Simulation summary

- Au8Zn2Sn (C2/m), (110) surface, 7.7 Å film: GGA-PBEsol average nearest-neighbour interatomic distance 2.620 angstrom, geometric slab thickness excluding atomic radii 6.375 angstrom, separation of the closest pair of atoms 2.521 angstrom
- BaSrAgBi (F-43m, #216), (110) facet, t_film = 5.7 Å: DFT-LDA E_vac − E_CBM 2.33 eV
- M-YTaO4 (C2/c, #15), strontium-for-yttrium substitution (SrY), 1 out of 4: HSE06 hybrid DFT theoretical largest gap near EF 5.166 eV, theoretical electronic gap between occupied and empty levels 0.208 eV, net μ_spin per cell 1 μ_B, max. atomic spin moment ms 0.349 μ_B [measured: undoped YTaO4 (C2/c): band gap 5.0 eV (transmittance)]
- alpha-WB (I41/amd), (100) surface, 6.2 Å film: GGA-PBEsol theoretical energy gap 0.00 eV [measured: bulk WB (I41/amd): band gap 0 eV (a metal, no gap)]
- Ta3W2Mo (Cmmm, #65): PBEsol+DMFT largest screened d-shell local moment in the paramagnetic phase 0.087 μ_B, max. d-shell μ_inst 1.726 μ_B, m*/m_band 1.022
- Sn3S4Se2, neutral vacant selenium site (VSe) in a sheet, supercell of 27 atoms: DFT-LDA E_vac − E_CBM 5.32 eV
- Ca2SnO4 (Pbam), (100) surface, 14.3 Å film: r2SCAN+rVV10 surface formation energy 1.95 J m-2
- V2W (I4/mmm, #139), chromium-for-vanadium substitution (Cr(V)), 1 out of 18: GAM density of electronic states g(E) within roughly 0.4 eV on either side of the Fermi level 1.176 states/eV per atom
- ZrSn2Se6 (R-3, #148): rVV10 (remark: doubtful: it relaxed to a cell whose proportions differ from the given one's by over 8%) E_form -0.57 eV/atom
- ScNi2Au (P4/mmm, #123): DFT-LDA (remark: doubtful) density of electronic states g(E) within roughly 0.4 eV on either side of the Fermi level 0.379 states/eV per atom
- BaCuBi (P-6m2), (11-20) surface, 4.6 Å film: GGA-PBEsol theoretical smallest valence-to-conduction band gap at the same k-point 0.519 eV
- CdHfF6, (001) film, ~8 Å thick, outermost F replaced by Br: HSE06 hybrid DFT theoretical energy gap 4.58 eV
- Zn3PBrI2 (Pm, #6), neutral vacant iodine site (VI) (2-fold site), supercell of 28 atoms: DFT-LDA net μ_spin per cell 0.926 μ_B, max. atomic spin moment ms 0.254 μ_B
- HfZrIrCo (F-43m): r2SCAN meta-GGA (remark: not the ground state) density of electronic states g(E) within roughly 0.4 eV on either side of the Fermi level 0.512 states/eV per atom, degree of spin polarisation around EF 36.27 %, max. atomic spin moment ms 1.699 μ_B
- Fe2Pd5 (C2/c, #15), (001) facet, t_film = 10.5 Å: r2SCAN meta-GGA magnetic moment 1.17 μB per atom
- Ag4CuAl3 (P2/m), (110) surface, 4.9 Å film: r2SCAN meta-GGA average nearest-neighbour interatomic distance 2.603 angstrom, geometric slab thickness excluding atomic radii 3.114 angstrom, separation of the closest pair of atoms 2.533 angstrom
- ZnTiNb2O8 (P2, #3), neutral titanium-on-niobium antisite defect (TiNb) (6-fold site), supercell of 24 atoms: GGA-PBEsol net μ_spin per cell 1 μ_B, max. atomic spin moment ms 0.376 μ_B
- Ba2CaAu (R3m, #160), (11-20) facet, t_film = 8.9 Å: GGA-PBEsol theoretical energy gap 0.00 eV
- Li2SeI6 (R-3), sheet, 1 layer: HISS+SOC E_vac − E_CBM 4.46 eV
- SnGe2 (I4_1/amd, #141): r2SCAN+D3(BJ)+SOC density of electronic states g(E) within roughly 0.2 eV on either side of the Fermi level 0.044 states/eV per atom
- Ca3CoMnO6 (R-3c, #167), neutral cobalt-on-manganese antisite defect (CoMn), supercell of 44 atoms: r2SCAN+rVV10 net μ_spin per cell 26 μ_B, max. atomic spin moment ms 2.970 μ_B
- TaIr2Ga (I4/mmm): rMS-RPBEl E_form -0.59 eV/atom
- Mg2Cd3SeTe4 (R3m), (11-20) surface, 6.8 Å film: r2SCAN meta-GGA E_vac − E_CBM 3.57 eV
- UFeC2 (P4/nmm, #129), zirconium-for-uranium substitution (ZrU), 1 out of 8: r2SCAN+SOC density of electronic states g(E) within roughly 0.4 eV on either side of the Fermi level 0.986 states/eV per atom